Task: estimate the PW91 result for rhombohedral TiBaO<sub>3</sub> (-3% axial strain in the [0001] direction).
Answer: computed energy band gap 1.98 eV
When TiBaO3 (P4mm) is measured, the band gap is 3.3 eV (n-type).

Task: estimate the RPBE result for tetragonal GaCaLiP<sub>2</sub> (I-4m2).
Answer: computed energy band gap 0.71 eV

Q: What does LDA (VWN) give for trigonal Bi<sub>2</sub>Te (P-3m1)?
A: The computed energy band gap is 0.00 eV.

Q: What does rVV10 give for HfSiC2 (Cm)?
A: The computed energy band gap is 0.69 eV.

Task: estimate the DFT-HSE06 result for trigonal ordered Ge<sub>0.75</sub>Si<sub>0.25</sub> (P3m1).
Answer: computed energy band gap 0.60 eV

Q: What does LAK give for Sn2SbAsTe5 (P3m1)?
A: The computed energy band gap is 0.00 eV.

Q: What does DFT (LDA) give for B2 MgY (Pm-3m)?
A: The computed energy band gap is 0.00 eV.

Task: estimate the HSE06@PBE result for cubic perovskite ZrSrO<sub>3</sub>.
Answer: computed energy band gap 5.17 eV

Q: What does DFT-HSE06 give for hexagonal ordered K<sub>0.5</sub>Li<sub>0.5</sub>Te (P6<sub>3</sub>/mmc)?
A: The computed energy band gap is 0.80 eV.

Task: estimate the DFT-PBE result for hexagonal In<sub>10</sub>HgCa (P6/mmm).
Answer: computed energy band gap 0.00 eV

Q: What does rSCAN give for cubic Ti<sub>2</sub>LaNaO<sub>6</sub> (Fm-3m)?
A: The computed energy band gap is 2.21 eV.

Q: What does DFT-PBEsol give for rhombohedral Ga<sub>4</sub>NPAs<sub>2</sub> (R3m) (using the Al<sub>4</sub>NPAs<sub>2</sub> cell parameters)?
A: The computed energy band gap is 0.00 eV.

Q: What does B3LYP give for trigonal ordered CdS<sub>0.5</sub>Te<sub>0.5</sub> (P3m1)?
A: The computed energy band gap is 1.27 eV.

Task: estimate the HSE06@PBE result for tetragonal ordered In<sub>0.5</sub>Al<sub>0.5</sub>P (P-4m2) ((001) in-plane biaxial strain of +1.6%, no out-of-plane cell relaxation).
Answer: computed energy band gap 2.13 eV
Experimentally, In0.5Al0.5P (alloy, F-43m) has a smallest direct gap of 2.69 eV (film, 5 K).

Q: What does optB88-vdW give for Se (P3121) (-1% uniaxial strain along [0001])?
A: The computed energy band gap is 0.58 eV.
In the lab, unstrained Se (P3121) shows a band gap of 1.85 eV.

Task: estimate the rev-vdW-DF2 result for orthorhombic NbTiO<sub>4</sub> (Cmmm).
Answer: computed energy band gap 0.00 eV

Q: What does DFT-PBEsol give for trigonal BAl<sub>2</sub>Sb<sub>3</sub> (P3m1)?
A: The computed energy band gap is 0.00 eV.

Task: estimate the HSE06@PBE result for orthorhombic NbBiSr<sub>2</sub>O<sub>6</sub> (Pmm2) (using the Ba<sub>2</sub>BiNbO<sub>6</sub> cell parameters).
Answer: computed energy band gap 2.83 eV

Q: What does LDA (VWN) give for a sheet of NbS2?
A: The computed energy band gap is 0.00 eV.

Task: estimate the r2SCAN+rVV10 result for trigonal VTaS<sub>2</sub>Se<sub>2</sub> (P3m1).
Answer: computed energy band gap 0.00 eV

Q: What does HSE03 give for monoclinic CuNaH<sub>2</sub>Se<sub>2</sub> (C2)?
A: The computed energy band gap is 2.92 eV.

Q: What does r2SCAN0 give for tetragonal ZnLiN (P4/nmm)?
A: The computed energy band gap is 3.27 eV.
Experimentally, ZnLiN (F-43m) has a band gap of 1.98 eV (photoacoustic spectroscopy).

Q: What does DFT-HSE06 give for ZnO (F-43m) (-0.5% biaxial strain in the (111) plane)?
A: The computed energy band gap is 2.31 eV.
As measured, unstrained ZnO (zinc blende, F-43m) has a band gap of 3.27 eV.

Q: What does DFT-PBE give for rhombohedral Li<sub>6</sub>SbBi (R-3m) ((0001) in-plane biaxial strain of +1%, no out-of-plane cell relaxation)?
A: The computed energy band gap is 0.49 eV.

Q: What does HSE06@PBE give for SnGeO2 (P4/nmm) (+0.8% biaxial strain in the (001) plane)?
A: The computed energy band gap is 1.65 eV.

Task: estimate the HSE06@PBE result for a sheet of GeS.
Answer: computed energy band gap 2.46 eV

Task: estimate the rVV10 result for cubic perovskite HfPbO<sub>3</sub> (under 5 GPa).
Answer: computed energy band gap 2.39 eV
In experiments on HfPbO3 (perovskite, Pbam) at ambient pressure, the band gap is 3.4 eV (optical measurement).

Q: What does PBE0 give for trigonal ordered Sc<sub>0.5</sub>Ga<sub>0.5</sub>N (P3m1)?
A: The computed energy band gap is 4.10 eV.

Q: What does DFT-HSE06 give for Si3GeO8 (Pmm2) (on the lattice of SnSi3O8)?
A: The computed energy band gap is 4.37 eV.

Q: What does HSE06@PBE give for tetragonal ZrOS?
A: The computed energy band gap is 1.77 eV.

Q: What does DFT-PBEsol give for rhombohedral ordered YSc<sub>0.5</sub>In<sub>0.5</sub>N<sub>2</sub> (R3m) (under 4 GPa)?
A: The computed energy band gap is 0.75 eV.

Task: estimate the DFT-PBE result for MgCdHfGeO6 (R3).
Answer: computed energy band gap 3.07 eV